orthorhombic Ta5Nb [No. 25] by PET-OMAD-S (machine-learned potential) (remark: without LO-TO splitting) -> maximum zone-center phonon frequency (no LO-TO splitting) 185 cm⁻¹
orthorhombic TaTiSi2 [No. 65] by r2SCAN meta-GGA (remark: without LO-TO splitting) -> maximum zone-center phonon frequency (no LO-TO splitting) 382 cm⁻¹
tetragonal KSc2TaO6 [No. 99] by MACE-MPA-0 (machine-learned potential) (remark: without LO-TO splitting) -> maximum zone-center phonon frequency (no LO-TO splitting) 759 cm⁻¹
hexagonal CaHgOS [No. 186] by r2SCAN meta-GGA (remark: without LO-TO splitting) -> maximum zone-center phonon frequency (no LO-TO splitting) 528 cm⁻¹
SnZnSSe, ultrathin sheet by PET-MAD-S 1.6 (machine-learned potential) (remark: doubtful: it relaxed to a cell whose proportions differ from the given one's by over 8%; without LO-TO splitting) -> maximum zone-center phonon frequency (no LO-TO splitting) 332 cm⁻¹
tetragonal LiOH [No. 129], +1% biaxial strain in the (001) plane by PBE+D3(BJ) (remark: without LO-TO splitting) -> maximum zone-center phonon frequency (no LO-TO splitting) 3777 cm⁻¹ [expt.: unstrained LiOH (P4/nmm): highest zone-centre phonon = 3678 cm⁻¹ (powder, infrared absorption)]
1T-PtSe2, +1% biaxial strain in the (0001) plane by vdW-DF-cx (remark: without LO-TO splitting) -> maximum zone-center phonon frequency (no LO-TO splitting) 215 cm⁻¹
tetragonal ordered Mg0.5Cd0.5Te [No. 122], +3% uniaxial strain along [001], other dimensions held by DFT (PBEsol) (remark: without LO-TO splitting) -> maximum zone-center phonon frequency (no LO-TO splitting) 247 cm⁻¹
rock salt SnSe by DFT (PBEsol) (remark: without LO-TO splitting) -> maximum zone-center phonon frequency (no LO-TO splitting) 34 cm⁻¹
tetragonal Rb2Ge2Cl3Br3 [No. 115] by PET-OMAD-S (machine-learned potential) (remark: without LO-TO splitting) -> maximum zone-center phonon frequency (no LO-TO splitting) 199 cm⁻¹
trigonal HfSiC2 [No. 156] by PET-OMat-S+D3(BJ) (machine-learned potential) (remark: without LO-TO splitting) -> maximum zone-center phonon frequency (no LO-TO splitting) 863 cm⁻¹
orthorhombic BaSrTiSnO6 [No. 47], at 2.5 GPa by DFT (PBE) (remark: without LO-TO splitting) -> maximum zone-center phonon frequency (no LO-TO splitting) 747 cm⁻¹
tetragonal K2TaNbO6 [No. 123], +4.5% uniaxial strain along [100] by PET-OMat-S (machine-learned potential) (remark: without LO-TO splitting) -> maximum zone-center phonon frequency (no LO-TO splitting) 800 cm⁻¹
zinc blende AlSb by DFT (PBEsol) (remark: without LO-TO splitting) -> maximum zone-center phonon frequency (no LO-TO splitting) 312 cm⁻¹ [expt.: highest zone-centre phonon = 319 cm⁻¹ (infrared reststrahlen reflectivity)]
orthorhombic SiS2, +1.6% biaxial strain in the (001) plane by r²SCAN+D4 (remark: without LO-TO splitting) -> maximum zone-center phonon frequency (no LO-TO splitting) 626 cm⁻¹ [expt.: unstrained SiS2 (bulk chain structure of edge-sharing tetrahedra, Ibam): highest zone-centre phonon = 630 cm⁻¹ (Raman)]
cubic TiW [No. 221], +2.4% uniaxial strain along [111] by r2SCAN meta-GGA (remark: without LO-TO splitting) -> maximum zone-center phonon frequency (no LO-TO splitting) 249 cm⁻¹